[DFT-LDA] InAl2NAs2 (Cm), at 4 GPa: volume = 18.0 Å³ per atom
[AM05] ordered Hf0.5Ti0.5B2 (P6/mmm): volume = 9.0 Å³ per atom
[BLYP] CaCuNiP2 (I-4m2): volume = 15.9 Å³ per atom
[N12] Cd3HgS2Te2 (P3m1): volume = 29.7 Å³ per atom
[DFT-LDA] rock-salt BaO: volume = 20.4 Å³ per atom
[PET-OMAD-S+D3(BJ) (machine-learned potential)] HfSn2S3Se3 (P3m1): volume = 22.2 Å³ per atom
[r²SCAN] TaNb2V2N5 (P3m1): volume = 10.0 Å³ per atom
[SevenNet-0 (machine-learned potential)] TiPtAu2 (Cmcm) (remark: doubtful: it relaxed to a cell whose proportions differ from the given one's by over 8%): volume = 16.5 Å³ per atom
[PET-MAD-S 1.6 (machine-learned potential)] ScGaAl2N4 (P-42m): volume = 11.6 Å³ per atom
[r²SCAN] Ta2NbV3Mn6 (Cmmm), +3% biaxial strain in the (010) plane: volume = 13.3 Å³ per atom
[mBEEF] ScRhNiZn (F-43m): volume = 14.2 Å³ per atom
[r²SCAN] Rh2PtCu3 (Pm): volume = 13.0 Å³ per atom
[rMS-RPBEl] CaAuZn2Sn (I4mm): volume = 21.8 Å³ per atom
[DFT-LDA] LaHfN2 (R-3m): volume = 13.7 Å³ per atom
[HSE] In7P2As3Sb2 (R3m), -0.75% uniaxial strain along [1-100]: volume = 29.3 Å³ per atom
[EAM (force field)] B19 TiPt, +1% biaxial strain in the (001) plane: volume = 16.4 Å³ per atom [expt.: unstrained TiPt (Pm-3m): volume = 16.26 Å³/atom (diffraction)]
[GGA-PBEsol] Mg2Y2HgAu3 (I4mm): volume = 20.6 Å³ per atom
[vdW-DF2] AgHg2InTe4 (I-42m): volume = 39.8 Å³ per atom
[GGA-PBEsol] Na2PbHgCl6 (R3): volume = 26.6 Å³ per atom
[GGA-PBEsol] In2AlP3 (C222_1): volume = 23.6 Å³ per atom
[rVV10] Ga2IClBr4 (P1): volume = 29.2 Å³ per atom
[r²SCAN] ordered In0.5Ga0.5N (P3m1), at 3 GPa: volume = 13.3 Å³ per atom
[HSE] Zn3Al (C2/m), -2% biaxial strain in the (010) plane (remark: doubtful: the k-mesh, or the interpolation on it, may be too coarse): volume = 15.6 Å³ per atom
[MS2] w-InN: volume = 15.7 Å³ per atom [expt.: volume = 15.39 Å³/atom (diffraction)]